Simulation summary

Q: What does HSE give for NaAlSi2O6 jadeite?
A: The theoretical bandgap is 7.43 eV.

Q: What does GW (G0W0 from r²SCAN) give for CaSnN2 (R-3m) (start: r²SCAN)?
A: The theoretical bandgap is 2.83 eV.
As measured, it has a band gap of 2.3 eV (UV-vis diffuse reflectance).

Q: What does DD-r²SCANH with spin-orbit coupling give for Ba2AsBr (R-3m)?
A: The theoretical bandgap is 2.23 eV.

Q: What does HSE give for LiCuS (Cmcm)?
A: The theoretical bandgap is 2.28 eV.
In experiments on LiCuS (phase not stated), the optical gap is 2.0 eV (indirect transition assumed, sputtered film, optical transmission and reflection).

Q: What does GW (G0W0 from r²SCAN) give for ordered In1.5Al0.5Se3 (Cm)?
A: The theoretical bandgap is 2.09 eV.

Q: What does HSE give for Ba2YBiO6 (R-3)?
A: The theoretical bandgap is 3.80 eV.

Q: What does HSE give for SbBO3 (Pc)?
A: The theoretical bandgap is 4.64 eV.

Task: estimate the HSE result for LiMgBS3 (P6_322).
Answer: theoretical bandgap 1.86 eV

Task: estimate the r²SCAN result for Mg2AuAl3 (P63/mmc).
Answer: theoretical bandgap 0.00 eV

Task: estimate the r²SCAN result for LiCaFeN2 (P21/c).
Answer: theoretical bandgap 1.16 eV

Task: estimate the HSE result for MgZrN2 (I4_1/amd).
Answer: theoretical bandgap 1.60 eV

Q: What does HSE give for PtWO4 (Cmmm)?
A: The theoretical bandgap is 0.56 eV.